Computed values

Crystal  Symmetry  Case  Theory  Remark  Result  experimental value
MgCd$_2$Se$_3$  P3m1, trigonal  Cl at the Se position (site 2 of 6), 1 in 18  DFT (PBE)  doubtful  total spin moment m$_s$ of the cell 0.394 μB; largest local spin magnetic moment μ$_{spin}$ 0.017 μB  -
PtTe2  P-3m1  (11-20) surface, 10.1 Å film  PET-MAD-S 1.6 (machine-learned potential)  -  surface formation energy 0.83 J m⁻²  -
SrHfTe$_6$  Amm2, orthorhombic  -  PBE+D3(BJ)  -  enthalpy of formation -0.65 eV per atom  -
AuHO$_2$  Pmn2$_1$, orthorhombic  -  HSE06@PBE  -  calculated smallest direct gap 3.208 eV  -
Cs$_2$PdC$_2$ (11-20)  P-3m1, trigonal  8.6 Å film  DFT (PBE)  -  surface formation energy 0.27 J m⁻²  -
MgZnF$_4$ (010)  Cmmm, orthorhombic  13.5 Å film  HSE06@PBE  -  calculated energy gap 6.38 eV  -
ThCr2Si2-type LaCo2P2  I4/mmm  (101) surface, 3.5 Å film  DFT (PBEsol)  -  work function 4.54 eV  -
hexagonal antiperovskite Ba$_3$NSb (11-20)  P6$_3$/mmc, hexagonal  15.2 Å film  RPBE  -  E$_{vac}$ − E$_{VBM}$ 1.27 eV  -
Ti$_4$CN$_3$  R-3m, rhombohedral  neutral Ti vacancy defect (next to 3 C and 3 N), 32-atom cell  DFT (r2SCAN)  -  density of electronic states g(E) within roughly 0.4 eV on either side of the Fermi level 0.314 states/eV per atom  -
Ga$_2$TeSe  P3m1, trigonal  -  PET-OMat-S+D3(BJ) (machine-learned potential)  -  volume per atom 27.1 A^3/atom  -
HfTiGe$_2$ (010)  Amm2, orthorhombic  3.8 Å film  PET-MAD-S 1.6 (machine-learned potential)  -  surface formation energy 1.65 J m⁻²  -
Ba$_2$SrCaSn$_4$O$_{12}$  I4/mmm, tetragonal  -  rigid-ion Morse (force field)  -  isotropic shear modulus μ (Hill approximation) 67.73 GPa; E$_{Hill}$ 177.4 GPa; maximum phonon frequency at Γ (simulation cell) 857.1 cm^-1; VRH Poisson's ratio 0.309; longitudinal wave speed c$_L$ in a polycrystal 6.136 km/s; polycrystalline transverse sound velocity 3.224 km/s  -
GaAlAsSb  R3m, rhombohedral  neutral Al-on-Ga antisite, 28-atom cell, from the pure elements  PET-MAD-S 1.6+D3(BJ) (machine-learned potential)  -  E$_f$ -0.24 eV  -
Hf$_3$VSe$_8$  C2/m, monoclinic  -  PBE+D3(BJ)  doubtful  calculated energy gap 0.00 eV  -
antifluorite Rh$_2$P  -  -  DFT (PBEsol)  -  volume per atom 13.7 A^3/atom  volume = 13.90 Å³/atom (diffraction)
CaMg$_2$Bi$_2$ (11-20)  P-3m1, trigonal  9.6 Å film  DFT (PBE)  -  surface formation energy 0.51 J m⁻²  -